At the AM05 level, a sheet of MoSe2 shows an electron affinity (EA) of 3.86 eV.

According to PBE0, Hf$_{2}$TiO$_{6}$ (P$\bar{3}$m1, No. 164) has a theoretical electronic band gap of 4.22 eV.

According to PBE+U, Ni$_{2}$CrGaO$_{5}$ (P6$_{3}$/mmc, No. 194) has a cell length a of 3.235 Å and a c-axis length of 22.02 Å.

According to PBEsol, Bi$_{2}$O$_{2}$Se (I4/mmm, No. 139) (-1.5% uniaxial strain along [001]) has an average transverse strain of 0.312 %.

According to SevenNet-l3i5 (machine-learned potential), PbSeO4 (C2/c) has a modulus of rigidity (Hill average) of 10.88 GPa and a Young's modulus E in the Hill approximation of 28.66 GPa.

According to PET-OMat-S (machine-learned potential), Fe$_{3}$Co$_{2}$Pt (P4/mmm, No. 123) (remark: without LO-TO splitting) has a maximum zone-center phonon frequency (no LO-TO splitting) of 260 cm^-1.

At the r2SCAN+D3(BJ) level, AlB$_{2}$N$_{2}$P (Cm, No. 8) (+0.5% biaxial strain in the (001) plane) shows a cell length a of 13.02 Å, a lattice constant b of 2.963 Å, a c-axis length of 8.713 Å, a ρ of 2.629 g/cm^3, an average nearest-neighbour interatomic distance of 1.620 Å and a shortest bond length from P to its first coordination sphere of 1.810 Å.

According to LDA, MnVN$_{2}$Br$_{2}$ (P$\bar{6}$m2, No. 187) (-0.75% biaxial strain in the (0001) plane) has a N(E) within ~0.2 eV of E$_{F}$ of 0.635 states/eV per atom, a spin polarization around the Fermi energy of 30.87 % and a largest atomic spin magnetic moment of 4.068 Bohr magnetons.

According to PBEsol, Zr$_{2}$NbCN$_{2}$ (Immm, No. 71) has a N(E) within ~0.2 eV of E$_{F}$ of 0.335 states/eV per atom.

At the PBEsol level, Ba2Zn3As2O2 (I4/mmm) shows a ΔE$_{f}$ of -1.32 eV atom⁻¹.

Measurements on unstrained W0.5Mo0.5S2 (alloy, P63/mmc) find a band gap of 1.4 eV (photoluminescence at ambient conditions). According to GW (G0W0 from LDA), ordered W$_{0.5}$Mo$_{0.5}$S$_{2}$ (P$\bar{6}$m2, No. 187) (+1.5% biaxial strain in the (0001) plane) has a theoretical electronic band gap of 1.17 eV.

According to LDA, an ultrathin sheet of ordered MoS$_{0.5}$Se$_{1.5}$ (+1.6% biaxial strain in its plane) has a strain energy E$_{s}$ of 7.216 meV/atom and an average in-plane stress σ$_{2D}$ (+ tensile, − compressive) of 2.305 N/m.

According to r2SCAN, In2PAs (Pmn21) has a hole conductivity effective mass (directional harmonic mean) of 0.119 m0.

At the PET-MAD-S 1.6 (machine-learned potential) level, CuAu-ordered Ga2AsSb (P-4m2) shows a ΔE$_{f}$ of -0.31 eV atom⁻¹.

At the r2SCAN level, V$_{3}$C$_{2}$F (P$\bar{4}$m2, No. 115) shows a net magnetic moment μ of 0.52 μB/atom.

According to LDA, V$_{2}$CN (P4/mmm, No. 123) has a theoretical electronic band gap of 0.00 eV.